cubic PdHg [P213] was studied in SevenNet-l3i5 (machine-learned potential), where its volume equals 18.9 Å³ per atom. In the lab, PdHg (P4/mmm) shows a volume of 16.95 Å³/atom (diffraction).
Neutral He_i in hexagonal NaCaLuH6 [P-6] (27-atom cell, from the pure elements) was studied in MACE-MPA-0 (machine-learned potential), where its defect formation energy equals 0.19 eV.